Simulation summary

With GFN1-xTB (tight binding), we obtain for ordered PbS0.25Te0.75 (space group P4/mmm, tetragonal) (+2% axial strain along [001] at fixed cross-section) an energy relative to the unstrained cell of 10.22 meV/atom and a uniaxial stress, positive in tension of 5.500 GPa.
Calculations on SrPbZn2O2S2 (space group P3m1, trigonal) ([11-20] axis strained uniaxially by +2.4%) with r²SCAN+rVV10 yield a mean transverse strain of -0.820 %.
Calculations on Y2Li2In (space group P4/mbm, tetragonal) with PBEsol yield an elastic constant C11 of 42.12 GPa, an elastic constant C12 of 48.22 GPa, an elastic constant C13 of 28.50 GPa, an elastic constant C33 of 68.24 GPa and an elastic constant C44 of 18.96 GPa.
Calculations on NaLiMoO4 (space group I-4, tetragonal) with PET-OMat-S (machine-learned potential) yield an elastic constant C44 of 12.95 GPa, a Poisson's ratio (Hill average) of 0.351, a longitudinal speed of sound in a polycrystal of 3.940 km/s, a transverse speed of sound in a polycrystal of 1.886 km/s and an elastic Debye temperature of 247.5 K.
With HISS, we obtain for CoPt3 (space group Cmmm, orthorhombic) a density of states within about 0.2 eV of the Fermi level of 0.355 states/eV per atom, a spin polarisation near the Fermi level of -14.01 % and a largest spin moment on one atom of 2.451 μB. Experimentally, CoPt3 (Pm-3m) has an ordered moment of 1.64 μB (for Co, polarized neutron diffraction).
With r²SCAN+rVV10, we obtain for MoPtSe2Te2 (space group P-3m1, trigonal) (using the HfPtSe2Te2 cell parameters) a calculated band gap of 0.00 eV.
With PBEsol, we obtain for KNa2VSe4 (space group I-42m, tetragonal) an energy of formation of -0.89 eV per atom.
Calculations on MnB2SiO6 (space group R-3, rhombohedral) with PBEsol+DMFT yield a largest lasting moment of a d shell in the paramagnet of 4.882 μB and a largest instantaneous moment of a d shell of 4.894 μB.